Computed values

[PBE+D3] zinc-blende indium antimonide (space group F4̄3m): mean atomic volume = 35.0 A^3/atom [measured: volume 33.85 Å³/atom (diffraction)]
[vdW-DF-cx] rutile FeF2 (space group P42/mnm): mean atomic volume = 12.0 A^3/atom [measured: volume 12.17 Å³/atom (diffraction)]
[PBE+D3] EuF3 (space group Pnma): mean atomic volume = 13.0 A^3/atom [measured: volume 12.74 Å³/atom (diffraction)]
[HSE06+D3] Ca3Ga3TaSi2O14 (space group P321): mean atomic volume = 12.1 A^3/atom [measured: volume 12.34 Å³/atom (293 K, diffraction)]
[rev-vdW-DF2] InCl3 (space group C2/m): mean atomic volume = 26.7 A^3/atom
[vdW-DF-cx] rhombohedral K₃B₆O₁₀Br (space group R3m): mean atomic volume = 13.1 A^3/atom [measured: volume 13.08 Å³/atom (293 K, diffraction)]
[revPBE] trogtalite (cobalt diselenide): mean atomic volume = 17.1 A^3/atom [measured: volume 16.76 Å³/atom (diffraction)]
[DFT-PBE] rock-salt TmAs (space group Fm-3m): mean atomic volume = 23.6 A^3/atom [measured: volume 23.28 Å³/atom (diffraction)]
[r²SCAN+D3] defect chalcopyrite mercury gallium selenide: mean atomic volume = 25.6 A^3/atom
[revPBE] orthorhombic potassium sulfate: mean atomic volume = 17.8 A^3/atom [measured: volume 15.36 Å³/atom (200 K, diffraction)]
[DFT-PBE] cochromite (cobalt chromite): mean atomic volume = 10.4 A^3/atom [measured: volume 10.34 Å³/atom (diffraction)]
[DFT (LDA)] NaGe3P3 (space group Pmc21): mean atomic volume = 21.4 A^3/atom [measured: volume 22.51 Å³/atom (93 K, diffraction)]
[DFT-PBEsol] chalcopyrite copper indium diselenide (space group I4̄2d): mean atomic volume = 24.1 A^3/atom [measured: volume 24.24 Å³/atom (diffraction)]
[revTPSS] B2 iron monoaluminide: mean atomic volume = 11.7 A^3/atom [measured: volume 12.32 Å³/atom (diffraction)]
[PBE0] pyrite-type MnTe2 (space group Pa-3): mean atomic volume = 28.5 A^3/atom [measured: volume 27.89 Å³/atom (diffraction)]
[AM05] monoclinic sodium hexafluoroaluminate: mean atomic volume = 12.2 A^3/atom [measured: volume 11.74 Å³/atom (diffraction)]
[MS2] pyrope (Mg₃Al₂Si₃O₁₂): mean atomic volume = 9.3 A^3/atom [measured: volume 9.36 Å³/atom (100 K, diffraction)]
[SCAN] orthorhombic ThSi (thorium monosilicide) (space group Pnma): mean atomic volume = 24.1 A^3/atom [measured: volume 24.08 Å³/atom (diffraction)]
[RPBE] orthorhombic Zn₄Si₂O₇(OH)₂·H₂O (space group Imm2): mean atomic volume = 12.4 A^3/atom [measured: volume 11.48 Å³/atom (diffraction)]
[MS2] LaV2Al20 (space group Fd-3m): mean atomic volume = 16.5 A^3/atom [measured: volume 16.99 Å³/atom (diffraction)]
[hybrid DFT (HSE06)] tetragonal HfAu (space group P4/nmm): mean atomic volume = 19.2 A^3/atom
[MS2] alpha-beryllium sulfate: mean atomic volume = 11.6 A^3/atom [measured: volume 11.59 Å³/atom (diffraction)]
[MS2] V2GeC (space group P63/mmc): mean atomic volume = 11.6 A^3/atom
[BLYP] orthorhombic BiO(IO₃) (bismuth oxyiodate) (space group Pca2₁): mean atomic volume = 16.9 A^3/atom [measured: volume 14.96 Å³/atom (296 K, diffraction)]
[vdW-DF-cx] rhombohedral Cr₂(SO₄)₃ (chromium(III) sulfate) (space group R3̄): mean atomic volume = 12.3 A^3/atom [measured: volume 12.30 Å³/atom (diffraction)]
[BEEF-vdW] L21 Ni₂MnIn: mean atomic volume = 14.3 A^3/atom [measured: volume 14.01 Å³/atom (diffraction)]
[RPBE] δ-erbium(III) sulfide: mean atomic volume = 24.1 A^3/atom [measured: volume 22.95 Å³/atom (diffraction)]
[vdW-DF3-opt2] spinel zinc gallate: mean atomic volume = 10.6 A^3/atom
[r²SCANh] beta-HfB₂O₅: mean atomic volume = 8.4 A^3/atom
[r²SCAN0] B2 ScIr (space group Pm3̄m): mean atomic volume = 16.4 A^3/atom [measured: volume 16.48 Å³/atom (diffraction)]
[PBE+D3] Y2Mo4O15 (space group P21/c) (remark: D3 may have made this false): mean atomic volume = 15.9 A^3/atom [measured: volume 15.79 Å³/atom (293 K, diffraction)]
[PET-MAD (a learned potential that was trained on r²SCAN), at its own relaxed structure and not DFT's] L21 Rh₂CuSn: mean atomic volume = 14.6 A^3/atom [measured: volume 14.51 Å³/atom (diffraction)]